Simulation summary

Na3Co2MnO6 [C2/m]; hybrid DFT (HSE06); maximum absolute site-projected moment within Mn spheres 3.36 μB
K2Tl3OsO6 [C2/m]; hybrid DFT (HSE06); maximum absolute site-projected moment within Os spheres 0.42 μB
Na3Ni2GaO6 [C2/m]; hybrid DFT (HSE06); maximum absolute site-projected moment within Ni spheres 0.91 μB; maximum absolute site-projected moment within O spheres 0.11 μB
Cs2KCrBr6 [Fm-3m]; hybrid DFT (HSE06); maximum absolute site-projected moment within Cr spheres 2.91 μB
Ni2SiO4 [Fd-3m]; hybrid DFT (HSE06); maximum absolute site-projected moment within Ni spheres 1.72 μB; maximum absolute site-projected moment within O spheres 0.10 μB [experimental value: Ni2SiO4 (Pnma): ordered moment 2.08 μB (for Ni, 2 K, neutron powder diffraction)]
CaPdF5 [C2/c]; hybrid DFT (HSE06); maximum absolute site-projected moment within Pd spheres 0.60 μB
Ag2NiRhO4 [P2/m]; hybrid DFT (HSE06); maximum absolute site-projected moment within Ni spheres 1.61 μB; maximum absolute site-projected moment within Rh spheres 0.47 μB
Cr2F7 [Imma]; hybrid DFT (HSE06); maximum absolute site-projected moment within Cr spheres 2.42 μB
KLiBiF6 [P-31c]; hybrid DFT (HSE06); maximum absolute site-projected moment within Bi spheres 0.15 μB; maximum absolute site-projected moment within F spheres 0.12 μB
Rb2RhCl4F2 [C2/m]; hybrid DFT (HSE06); maximum absolute site-projected moment within Rh spheres 0.61 μB
FrMnAtO6 [P312]; hybrid DFT (HSE06); maximum absolute site-projected moment within Mn spheres 2.61 μB
NaSr2UF8 [I4/mmm]; hybrid DFT (HSE06); maximum absolute site-projected moment within U spheres 2.57 μB
NaVCl4 [C2/c]; hybrid DFT (HSE06); maximum absolute site-projected moment within V spheres 1.74 μB
NaLi2SiF8 [P2/m]; hybrid DFT (HSE06); maximum absolute site-projected moment within F spheres 0.48 μB
CaNi2Fe(PO4)3 [Imma]; hybrid DFT (HSE06); maximum absolute site-projected moment within Fe spheres 4.06 μB; maximum absolute site-projected moment within Ni spheres 1.73 μB
Cs3MnO4 [Imm2]; hybrid DFT (HSE06); maximum absolute site-projected moment within Mn spheres 1.58 μB
C12H10Cl2CuN2O5 [P-1]; hybrid DFT (HSE06); maximum absolute site-projected moment within Cu spheres 0.68 μB
RbK2HgF6 [P21/c]; hybrid DFT (HSE06); maximum absolute site-projected moment within Hg spheres 0.37 μB; maximum absolute site-projected moment within F spheres 0.17 μB
Cs2MnSnO4 [I-4]; hybrid DFT (HSE06); maximum absolute site-projected moment within Mn spheres 4.05 μB
YVSbO6 [Cc]; hybrid DFT (HSE06); maximum absolute site-projected moment within V spheres 0.80 μB
Sr2ZnRhO5 [Cmc21]; hybrid DFT (HSE06); maximum absolute site-projected moment within Rh spheres 0.55 μB; maximum absolute site-projected moment within O spheres 0.14 μB
KCrSnO4 [Pm]; hybrid DFT (HSE06); maximum absolute site-projected moment within Cr spheres 2.50 μB
Cu2AuF6 [P-1]; hybrid DFT (HSE06); maximum absolute site-projected moment within Cu spheres 0.78 μB; maximum absolute site-projected moment within Au spheres 0.48 μB
K2CrCl3F [Immm]; hybrid DFT (HSE06); maximum absolute site-projected moment within Cr spheres 3.12 μB